DFT results

Formula & Space group & System & Method & Remark & Highest-frequency Γ mode without LO–TO splitting [cm⁻¹] & experimental value \\
\hline
NbOsAs & F-43m & - & r2SCAN & without LO-TO splitting & 217 & - \\
CuHg2GaS4 & I-4 & - & r2SCAN & without LO-TO splitting & 339 & - \\
zinc blende BP & F-43m & uniaxially strained by -2.4% along [001] & PBEsol & without LO-TO splitting & 823 & unstrained BP (zinc blende, F-43m): highest zone-centre phonon 794 cm⁻¹ (300 K, Raman scattering) \\
Ba3In2As4 & C2/m & - & PET-MAD-S 1.6 (machine-learned potential) & without LO-TO splitting & 195 & - \\
Ba3ZnO & Pm-3m & - & SevenNet-0 (machine-learned potential) & without LO-TO splitting & 175 & - \\
AuSn2 & Pnnm & under biaxial strain of +4.5% in the (010) plane & rev-vdW-DF2 & doubtful: it relaxed to a cell whose proportions differ from the given one's by over 8%; without LO-TO splitting & 148 & - \\
ScCu4Zn & F-43m & - & PET-OMat-S (machine-learned potential) & without LO-TO splitting & 331 & - \\
alpha-Li3BN2 & - & pressurized to 10 GPa & SOGGA & without LO-TO splitting & 1768 & - \\